Computed values

Experimentally, NbN (hexagonal epsilon-NbN, P63/mmc) has a Poisson's ratio of 0.272 (ceramic, 300 K, ultrasonic interferometry), a longitudinal speed of sound of 8.77 km/s (ceramic, 300 K, ultrasonic interferometry) and a transverse speed of sound of 4.91 km/s (ceramic, 300 K, ultrasonic interferometry). We ran r2SCAN on δ′-NbN in P63/mmc, no. 194 and found that its stiffness matrix element C13 is 164.3 GPa, its stiffness matrix element C33 is 783.8 GPa, its stiffness matrix element C44 is 261.3 GPa, its isotropic Poisson ratio (VRH) is 0.269, its longitudinal wave velocity of the polycrystalline aggregate is 8.250 km/s and its polycrystalline transverse sound velocity is 4.635 km/s.

When Gd2Ni3Ga2 in Pmma, no. 51 is calculated with PBE+U, the magnetic moment is 2.1 μB/atom.

We ran PBE on ZrSiGe2 in P3m1, no. 156 and found that its E_form is 0.2 eV/atom.

We ran PBEsol on GeSiO4 in Cmmm, no. 65 (remark: without LO-TO splitting) and found that its highest optical phonon frequency at Γ is 879 1/cm.

We ran MACE-MPA-0 (machine-learned potential) on SrGeCO in P3m1 (on the lattice of SrSnCO) and found that its lowest optical phonon frequency at Γ (imaginary shown as negative) is 87.52 1/cm.

When InB3N3Sb in Pmm2 is calculated with PBE+D3(BJ), the computed band-gap energy is 0.0 eV.

We ran PW91 on BaSrScTaO6 in P4/nmm, no. 129 and found that its conduction-band effective mass is 0.54 m0.

We ran PET-OMat-S (machine-learned potential) on YSc6N7 in R-3m, no. 166 and found that its incompressibility is 187 GPa.

We ran LAK on Al6P5N in P31m, no. 157 (+2.4% (0001) biaxial strain) and found that its energy relative to the unstrained structure is 15.25 meV/atom and its average in-plane stress (σ_xx + σ_yy)/2 (tensile > 0) is 5.323 GPa.

Measurements on SrZrO3 (Pnma) find a Poisson's ratio of 0.25. We ran PBE on cubic SrZrO3 in Pm-3m, no. 221 and found that its isotropic Poisson ratio (VRH) is 0.250, its longitudinal wave velocity of the polycrystalline aggregate is 7.169 km/s, its polycrystalline transverse sound velocity is 4.138 km/s and its Debye temperature from elastic constants is 560.8 K.

We ran PET-OMat-S (machine-learned potential) on HfZrMo4 in F-43m and found that its volume per atom is 18 Å^3/atom.

When B2 CoAl (-1% (001) biaxial strain) is calculated with PET-OMat-S (machine-learned potential) (remark: without LO-TO splitting), the highest optical phonon frequency at Γ is 332 1/cm.